Crystal, Symmetry, Case, Method, Result, experimental value
AlSiTi(0 1 0) surface, Cmcm, -, RPBE, non-dissociative N2 adsorption energy with the RPBE functional -0.35 eV, -
Se2Ta3Te4, C2/m, -, r²SCAN+D4, E_exf per unit area 20.6 meV/Å², -
Os2Ta, I41/amd, -, DFT (PBEsol), bulk modulus B 335 GPa, -
Nb8Rh, R-3, -, r2SCAN meta-GGA, enthalpy of formation -0.1 eV atom⁻¹, -
niobium monoxide, Pm-3m, "neutral oxygen vacancy (VO), under oxygen-rich conditions", r2SCAN meta-GGA, energy of formation 6.1 eV, -
lanthanum lutetium oxide, Pnma, -, r2SCAN meta-GGA, computed minimum direct energy gap 4.65 eV, "optical gap = 5.6 eV (at an unstated temperature, on a single crystal)"
Cu2GaY3, Cmcm, -, r2SCAN meta-GGA, bulk modulus B 69 GPa, -
gamma-erbium disilicate, -, -, r2SCAN meta-GGA, enthalpy of formation -3.5 eV atom⁻¹, -